1. VPd2Zn in P4/mmm: GGA-PBEsol bulk modulus 192 GPa
2. Mg3V2O8 in R-3m: HSE median energy of the optical transitions 9.041 eV
3. Zr3Ti3Au2 in Pmm2: BEEF-vdW density of states within about 0.4 eV of the Fermi level 1.151 states/eV per atom
4. Nb4Ni3PtSi8 in I-42m: r²SCAN density 7.121 g/cm³, mean distance to the nearest neighbour 2.456 Å, lattice constant a 5.062 Å, lattice constant c 17.61 Å, mean distance from Ni to its 8 nearest neighbours 2.432 Å, mean distance from Pt to its 8 nearest neighbours 2.467 Å
5. RbNa4I5 in C2/m: DFT-LDA theoretical band gap 3.40 eV
6. SrAgTeF in P4/nmm, Sb_{Te}, 1 in every 8 substituted: GGA-PBEsol (remark: doubtful) net spin moment of the cell 0.333 μB, largest spin moment on one atom 0.074 μB
7. (010)-oriented TaPd6Cu5 surface in Cmmm, 5.9 Å thick: r²SCAN surface energy 1.61 J/m²
8. YTl2InBr6 in R3, Cd_{Tl} (site 2 of 2), 1 in every 6 substituted: r²SCAN substitution energy 1.54 eV
9. Mg3Pt12Ge in P4/mmm: r²SCAN lattice constant a 3.920 Å, lattice constant c 15.77 Å
10. ZrCuGaSe3 in Cmcm: r²SCAN energy of formation -0.89 eV per atom
11. Ag4Al3GaTe8 in P1: GGA-PBEsol volume 28.9 Å³ per atom
12. Ca2Ir4NiP3 in P-4m2: DFT-LDA density of states within about 0.4 eV of the Fermi level 0.556 states/eV per atom
13. Pd3Au4Bi in I4/mmm, Ag_{Pd} (next to 8 Au and 4 Pd), 1 in every 15 substituted: r²SCAN density of states within about 0.4 eV of the Fermi level 0.392 states/eV per atom
14. (010)-oriented Ta3W2C5 surface in Immm, 4.4 Å thick: r2SCAN+D3(BJ) (remark: doubtful: it includes the strain energy of another functional's geometry) surface energy 1.93 J/m²
15. Sc6BiO12 in R-3, neutral Bi interstitial, 38-atom cell: r²SCAN (remark: doubtful: the average over energy may be far from the value at the Fermi level itself, and can even change the other way) density of states within about 0.4 eV of the Fermi level 0.070 states/eV per atom
16. Sr3Au2Sn2Pb2 in Cm: rVV10 (remark: doubtful: it includes the strain energy of another functional's geometry) energy of mixing from Sr3Au2Sn4 and Sr3Au2Pb4 in the C2/m structure 1.304 meV/atom
17. Nb2AlSb3 in P-4m2, neutral Sb_{i}, 24-atom host supercell, chemical potentials taken from the elemental phases: OFR2 (remark: doubtful: it includes the strain energy of another functional's geometry) defect formation energy 5.50 eV
18. Ba6Sr2Pd in Fm-3m, neutral N_{i}, 36-atom host supercell, chemical potentials taken from the elemental phases: PET-OMat-S+D3(BJ) (machine-learned potential) defect formation energy -1.19 eV
19. Mg2CdZnTe4 in I-42m, neutral Cd vacancy, 32-atom cell: r2SCAN+rVV10 (remark: doubtful: the moment doesn't fit the electron count, so bands are partly filled on this k-mesh) net spin moment of the cell 1.711 μB, largest spin moment on one atom 0.256 μB
20. (11-20)-oriented Zn4SSe3 surface in P3m1, 3.9 Å thick: HSE theoretical smallest direct gap 3.850 eV
21. HfBiTe in R-3m: rev-vdW-DF2 energy of formation -0.40 eV per atom
22. Ag14InSn in P4/mmm, neutral In_{Ag} (site 2 of 5), 32-atom host supercell, chemical potentials taken from the elemental phases: HSE (remark: doubtful: it includes the strain energy of another functional's geometry) defect formation energy -0.19 eV
23. (110)-oriented Pd2AuBi surface in Fm-3m, 4.6 Å thick: SCAN+rVV10 (remark: doubtful: it includes the strain energy of another functional's geometry) surface energy 1.05 J/m²
24. tetragonal SrSnO3 in I4/mcm: HSE energy of formation -2.31 eV per atom
25. Li2ScMnSe4 in P2/m, neutral V_{Mn}, 32-atom host supercell, chemical potentials taken from the elemental phases: HSE (remark: doubtful: it includes the strain energy of another functional's geometry) defect formation energy 4.00 eV
26. (100)-oriented Ga4AlSb5 surface in I-4, 14.5 Å thick: WC theoretical smallest direct gap 0.747 eV [measured: Al0.2Ga0.8Sb (alloy, F-43m): band gap 0.94 eV (300 K, cast ingot, p-type 8.6e17 to 2.8e18 cm-3, optical)]
27. TaPd2 in Immm, Au_{Pd}, 1 in every 18 substituted: r²SCAN density of states within about 0.4 eV of the Fermi level 0.549 states/eV per atom
28. RhSbS3 in P21/m: HSE06+D3(BJ) theoretical smallest direct gap 1.113 eV
29. (100)-oriented In2GaAs2Sb surface in I-4m2, 10.7 Å thick: HSE electron affinity 3.95 eV
30. BaIr2Sn2 in Fddd, (010) surface, 8.6 Å film: GGA-PBEsol density of states within about 0.2 eV of the Fermi level 0.772 states/eV per atom
31. RuNi4Si10 in C2/m, Pt_{Ni} (site 2 of 2), 1 in every 12 substituted: GGA-PBEsol substitution energy -0.10 eV
32. ziesite (Cu2V2O7): r2SCAN+rVV10 (remark: not the ground state) theoretical band gap 1.01 eV [measured: band gap 1.91 eV (optical absorption edge)]